Computed values

monoclinic InSe / rev-vdW-DF2 / calculated smallest direct gap 1.033 eV; vs lab value: InSe (rhombohedral, R3m): smallest direct gap = 1.35 eV
cubic Na₃Sb / HSE06 / calculated smallest direct gap 1.115 eV; vs lab value: Na3Sb (α, P63/mmc): band gap = 1.1 eV
LaGaSe₂ (P2₁), at 1 GPa / AM05 / calculated smallest direct gap 0.625 eV
LiBa₂AgP₂ (P6̄m2) / revM06 / calculated smallest direct gap 2.523 eV
Ga2TeSe (P-6m2), +2.4% uniaxial strain along [11-20] / vdW-DF2 (remark: doubtful: the k-points may have missed a band edge, or a crossing of bands) / calculated smallest direct gap 0.525 eV; vs lab value: GaTe0.5Se0.5 (alloy, monoclinic, C2/m): band gap = 1.8 eV (nanostructure, photoluminescence)
sphalerite-type CdSe, ε_[111] = -0.8%, uniaxial / DD-r2SCANH / calculated smallest direct gap 1.517 eV; vs lab value: unstrained CdSe (zincblende, F-43m): band gap = 1.7 eV (300 K)
Cs₄TlBr₅ (I4), biaxial ε_∥ = +1%, (001) plane / DD-r2SCANH+SOC / calculated smallest direct gap 6.098 eV
1T-HfS₂ (P3̄m1), ε_[112̄0] = -0.75%, uniaxial / r2SCANh / calculated smallest direct gap 2.809 eV
BeSnPAs (I2₁2₁2₁) / HSE06 / calculated smallest direct gap 1.574 eV
LiYC (F-43m) / QSGW / calculated smallest direct gap 1.732 eV
zinc-blende GaSb (F-43m), -2% biaxial strain in the (001) plane / HSE06 / calculated smallest direct gap 0.906 eV / energy relative to the unstrained cell 7.474 meV/atom / mean in-plane stress, positive in tension -2.020 GPa; vs lab value: unstrained GaSb (sphalerite, F-43m): band gap = 0.7 eV
BaAs₂B₂O₇ (R32) / B1WC / calculated smallest direct gap 5.338 eV
Rb₂TiCl₄Br₂ (I4/mmm) / r²SCAN / calculated smallest direct gap 2.079 eV
Be₂Zn₃S₄Se (I4̄m2), +2.4% shear deformation between [100] and [001] / LDA / calculated smallest direct gap 2.541 eV
CuHg2AlTe4 (I-4) / B1WC / calculated smallest direct gap 0.885 eV
B4 MgSe, biaxial ε_∥ = -1%, (0001) plane / LDA / calculated smallest direct gap 2.408 eV; vs lab value: unstrained MgSe (zinc blende, F-43m): band gap = 4.05 eV (300 K)
BiSbIn₂O₆ (Pmn2₁), +2% strain along [001], no Poisson relaxation / r²SCAN / calculated smallest direct gap 2.426 eV
InAl5P6 (P3m1) / LDA / calculated smallest direct gap 1.556 eV
F (Cmce), at 3 GPa / HSE06+D3 / calculated smallest direct gap 6.351 eV
AlTe (R3m), at 1.5 GPa / B3LYP / calculated smallest direct gap 2.981 eV
CsScS₂ (P3̄m1) / LC-ωPBE / calculated smallest direct gap 7.918 eV
SrCaS2 (R-3m), +1% biaxial strain in the (10-10) plane / DD-RSH-CAM / calculated smallest direct gap 4.765 eV
CuNbO₃ (C2/m), biaxial ε_∥ = -2%, (001) plane / GW (G0W0@r2SCAN) / calculated smallest direct gap 2.543 eV; vs lab value: unstrained CuNbO3 (C2/m): smallest direct gap = 2.09 eV (powder, diffuse reflectance)
Hf₂SnS₂Se₄ (P3m1) / rVV10 / calculated smallest direct gap 1.179 eV